Simulation summary

Formula & Symmetry & System & measured & Functional & Remark & Result \\
\hline
magnesium aluminium oxide spinel & Fd$\bar{3}$m, #227 & -1% equibiaxial strain in (001) & - & GLLB-SC & - & calculated smallest direct gap 9.039 eV \\
Ce2LaO3 & P-3m1 & - & - & SevenNet-0 (machine-learned potential) & - & lowest optical phonon frequency at Γ (imaginary shown as negative) 85.89 cm⁻¹ \\
LaTiO2S & P4/mmm & at 8 GPa & - & PBE & - & V/N 14.5 Å3/atom \\
HfZrAs$_{3}$Se & P4mm, #99 & +2% equibiaxial strain in (110) & - & LDA & - & V/N 18.9 Å3/atom \\
MgScAlO$_{4}$ & R3m, #160 & uniaxially strained by +1.6% along [11$\bar{2}$0], zero transverse strain & - & SevenNet-l3i5 (machine-learned potential) & - & strain energy 2.173 meV per atom; uniaxial stress (+ tensile, − compressive) 3.888 GPa \\
WMoS$_{4}$ & P$\bar{6}$m2, #187 & uniaxial strain ε = +0.5% along [0001] & - & GFN1-xTB (tight binding) & doubtful: it relaxed to a cell whose proportions differ from the given one's by over 8% & strain energy 0.107 meV per atom; uniaxial stress (+ tensile, − compressive) 0.407 GPa \\
Nb4SeTe7 & Pm & - & - & LDA & doubtful: it includes the strain energy of another functional's geometry & formation enthalpy -0.50 eV per atom \\
LiLaHfZrO$_{6}$ & I$\bar{4}$, #82 & - & - & r2SCAN & doubtful & electron effective mass m* 1.03 mₑ \\
full-Heusler Co$_{2}$FeIn & - & - & - & LDA & - & net spin moment 1.25 μ_B/atom \\
PdAuPb4 & I422 & -2.4% biaxial strain in the (001) plane & - & r2SCAN & - & density of states within about 0.2 eV of the Fermi energy 0.403 states/eV per atom; mean in-plane stress (negative in compression) -1.670 GPa \\
Hf$_{2}$WVO$_{8}$ & Cmmm, #65 & - & - & HSE06 & - & largest local spin magnetic moment μ$_{spin}$ 2.414 μB \\
Se2MoO9 & Cmmm & - & - & PET-OMAD-S (machine-learned potential) & without LO-TO splitting & ω$_{max}$(Γ) 837 cm⁻¹ \\
YTlOSe & Pmm2, #25 & +1.6% equibiaxial strain in (010) & - & B3LYP & - & calculated smallest direct gap 2.448 eV \\
Ca$_{2}$NiWO$_{6}$ & Fm$\bar{3}$m, #225 & - & Ca2NiWO6 (P21/c): volume = 11.50 Å³/atom (diffraction) & MACE-MPA-0 (machine-learned potential) & - & V/N 12.3 Å3/atom \\
Si$_{11}$GeN$_{16}$ & P1, #1 & uniaxial strain ε = +2% along [001] & - & r2SCAN & - & first-shell N bond distance (max.) 1.842 Å; average transverse strain -0.481 % \\
WSSe & - & sheet & - & r2SCAN & doubtful & electron affinity (EA) 3.96 eV \\